rhombohedral EuAu3Al7 (R-3c)
functional: PBE+U
lattice constant a: 8.152 Å
lattice constant c: 21.49 Å

cubic Sc2MnS4 (Fd-3m)
functional: HSE06
magnetic moment: 0.71 μB/atom

tetragonal rutile tin(IV) oxide, shear strain of +3.6% between the [001] and [100] directions
functional: MACE-MPA-0 (machine-learned potential)
energy relative to the unstrained cell: 4.360 meV/atom
shear stress: 3.101 GPa

cubic ZrCd2 (Fd-3m)
functional: PBEsol
volume: 20.9 Å³/atom

orthorhombic SrInSn (Pnma)
functional: PBE
density of states within about 0.4 eV of the Fermi level: 0.386 states/eV per atom

D022 MoAl3
functional: PET-OMat-S (machine-learned potential)
lowest optical phonon at the zone centre (negative if imaginary): 181.3 cm⁻¹

SnSi4Ge5 (I-4m2)
functional: PET-OMAD-S (machine-learned potential)
elastic constant C44: 44.07 GPa
Poisson's ratio (Hill average): 0.273
Vickers hardness (empirical estimate): 5.575 GPa
longitudinal speed of sound in a polycrystal: 5.196 km/s
transverse speed of sound in a polycrystal: 2.903 km/s
elastic Debye temperature: 340.7 K

rhombohedral zinc germanium dinitride (ZnGeN2) (R3m)
functional: PBE
volume: 12.0 Å³/atom
measured: ZnGeN2 (Pna21): volume = 11.40 Å³/atom (diffraction)

Ba3Hg3As2P (P-6)
functional: PBE
density: 7.357 g/cm³
mean distance to the nearest neighbour: 3.181 Å
lattice constant a: 8.194 Å
lattice constant c: 4.637 Å
mean distance from the Ba site to its 11 nearest neighbours: 3.557 Å

tetragonal YPaO4 (I41/amd), +4.5% isotropic strain within the (001) plane
functional: MACE-MPA-0+D3(BJ) (machine-learned potential)
volume: 13.8 Å³/atom

Al2ScInN4 (I-4m2)
functional: PBEsol
calculated smallest direct gap: 2.050 eV

rhombohedral CdZnSeTe (R3m)
functional: HSE06
calculated smallest direct gap: 1.684 eV

monoclinic Fe3CoPt3 (Cm)
functional: EAM (force field)
lowest optical phonon at the zone centre (negative if imaginary): 76.57 cm⁻¹

monoclinic Na2LaYO4 (C2/m), -1% [100] uniaxial strain
functional: r2SCAN
volume: 14.8 Å³/atom

tetragonal SrZr3O6 (P4/mmm)
functional: MACE-MPA-0 (machine-learned potential)
lowest optical phonon at the zone centre (negative if imaginary): -216.8 cm⁻¹

monoclinic mercurous sulphate (Hg2SO4) (P2/c)
functional: PBE0@PBE
calculated band gap: 3.85 eV

monoclinic LaVAs2Cl2 (Pm)
functional: PBE
remark: doubtful: it includes the strain energy of another functional's geometry
formation energy: -0.86 eV/atom

tetragonal SrBaF4 (P4/mmm)
functional: PBE
formation energy: -3.89 eV/atom

Sn3C3Si2 (P3m1)
functional: PBE
density of states within about 0.2 eV of the Fermi level: 0.284 states/eV per atom

rhombohedral MgZnTe2 (R3m)
functional: r2SCAN+D3(BJ)
remark: doubtful: it includes the strain energy of another functional's geometry
formation energy: -0.76 eV/atom

In5GaSe6, two-dimensional (2D) nanosheet
functional: HSE06@PBE
remark: doubtful
electron affinity: 4.12 eV

rhombohedral Sn2Si3CGe4 (R3m), pressure: 4 GPa
functional: PBEsol
change in volume: -4.915 %

rhombohedral barium titanium oxide, +2% isotropic strain within the (0001) plane
functional: PBE
volume: 14.0 Å³/atom
measured: unstrained BaTiO3 (R3m): volume = 12.84 Å³/atom (diffraction)

NiZnSn2 (P-3m1), at 5 GPa
functional: LDA
remark: without LO-TO splitting
highest zone-center phonon: 269 cm-1